Crystal; Symmetry; Case; Functional; Remark; Result; expt.
ordered Cs₀.₅Rb₀.₅ScSe₂; C2/m, No. 12; -1.5% uniaxial strain along [001], other dimensions held; PBE; -; "hole eff. mass (directional harmonic avg.) 0.389 m_0; E(ε) − E(0) 1.548 meV atom⁻¹; σ (uniaxial, tension positive) -1.087 GPa"; -
zinc blende ZnSe; -; +1.2% biaxial strain in the (001) plane; Stillinger-Weber (force field); -; "E(ε) − E(0) 1.906 meV atom⁻¹; half-trace of the in-plane stress tensor (compression negative) 1.131 GPa"; -
Mo4SeS7; Cm; +1.5% biaxial strain in the (001) plane; MACE-MPA-0+D3(BJ) (machine-learned potential); -; "E(ε) − E(0) 4.405 meV atom⁻¹; half-trace of the in-plane stress tensor (compression negative) 2.521 GPa"; -
Hf₂ZrSnS₈; P2/m, No. 10; +3.6% biaxial strain in the (001) plane, other dimensions held; PBE+D3(BJ); -; "E(ε) − E(0) 25.14 meV atom⁻¹; half-trace of the in-plane stress tensor (compression negative) 4.952 GPa"; -
Ca2NbSnO6; I4/m; -; PBEsol; -; density of electronic states g(E) within roughly 0.2 eV on either side of the Fermi level 0.315 states/eV per atom; -
Eu2FeC4; Ibam; -; PBE+U; -; magnetization M 1.82 Bohr magnetons per atom; -
InTe; Fm-3m; -1% biaxial strain in the (001) plane; LDA; -; "density of electronic states g(E) within roughly 0.2 eV on either side of the Fermi level 0.418 states/eV per atom; E(ε) − E(0) 2.489 meV atom⁻¹; half-trace of the in-plane stress tensor (compression negative) -1.221 GPa"; -
WC-type niobium mononitride; -; -; PBEsol; -; "unit cell dimension a 2.934 Å; cell parameter along the c axis 2.856 Å; crystal density 8.339 g/cm^3; average nearest-neighbour interatomic distance 2.215 Å; minimum distance from Nb to its nearest neighbors 2.215 Å; maximum distance from Nb to its first-shell neighbors 2.215 Å"; "a = 2.95, c = 2.772 Å (WC type, N-deficient, NbN0.80-NbN0.90); NbN (phase not stated): density = 8.41 g/cm³ (X-ray)"
Pt2Pd2GeSi; Cm; -1.2% uniaxial strain along [010]; r2SCAN; -; "maximum distance from Pd to its first-shell neighbors 3.160 Å; mean transverse strain ε_trans 0.521 %"; -
PbCaHfSnO6; F-43m; -; MACE-MPA-0+D3(BJ) (machine-learned potential); without LO-TO splitting; ω_max(Γ) 825 cm^-1; -
Fe₂Co₃Ag₃; P4mm, No. 99; +1.5% uniaxial strain along [001]; r²SCAN+rVV10; doubtful; spin polarization near the Fermi level -68.01 %; -
Mn₆AuGaC₂; P4/mmm, No. 123; -; PBE; without LO-TO splitting; ω_max(Γ) 660 cm^-1; -
Ga₃As₂Sb; Cm, No. 8; -; SevenNet-l3i5 (machine-learned potential); -; ΔEf -0.26 eV atom⁻¹; -
Ti₃Mo₃Al₂C₄; P3m1, No. 156; +2% biaxial strain in the (10-10) plane; PBEsol; -; density of electronic states g(E) within roughly 0.4 eV on either side of the Fermi level 0.455 states/eV per atom; -
Hf3ZrSe8; -; sheet, +2.25% biaxial strain in its plane; PBE; -; computed smallest valence-to-conduction band gap at the same k-point 0.812 eV; -
rock salt silver(I) chloride; Fm3̄m, No. 225; -0.75% uniaxial strain along [110]; PBEsol+D3; doubtful; hole eff. mass (directional harmonic avg.) 0.596 m_0; -
alpha-gallium(III) nitride; -; +1.2% uniaxial strain along [1-100]; PET-OMAD-S (machine-learned potential); -; lowest ω_opt(Γ) (< 0 if imaginary) 132.4 cm^-1; -
platinum digermanide; Pnnm, No. 58; +1% biaxial strain in the (001) plane; r2SCAN; -; "unit cell dimension a 5.819 Å; b 6.277 Å; cell parameter along the c axis 2.929 Å; crystal density 10.56 g/cm^3; average nearest-neighbour interatomic distance 2.521 Å; minimum distance from Ge to its nearest neighbors 2.515 Å"; PtGe2 (Pnnm): a = 5.779, b = 6.197, c = 2.914 Å (diffraction, on the paper's own axes)
SnSe2; -; sheet, +1.2% uniaxial strain in its plane, at right angles to a shortest lattice vector; PBE; -; conduction band minimum below the vacuum level 5.32 eV; -
PbCd₂S₃; Imm2, No. 44; -; SevenNet-l3i5 (machine-learned potential); -; lowest ω_opt(Γ) (< 0 if imaginary) 26.04 cm^-1; -
K₂Pb₂Se₅; C2/c, No. 15; on the lattice of K2Sn2Se5; LDA; -; density of electronic states g(E) within roughly 0.4 eV on either side of the Fermi level 0.297 states/eV per atom; -
RhAuBi₄; I422, No. 97; -; PBEsol; -; mean atomic volume 24.2 Å^3/atom; -
LaPd₃B; Pm3̄m, No. 221; at 4 GPa; PET-MAD-S 1.6 (machine-learned potential); -; mean atomic volume 16.3 Å^3/atom; LaPd3B (Pm-3m) at ambient pressure: volume = 15.13 Å³/atom (diffraction)
YPd₂Si₂; I4/mmm, No. 139; -; PET-OMAD-S (machine-learned potential); -; mean atomic volume 16.6 Å^3/atom; -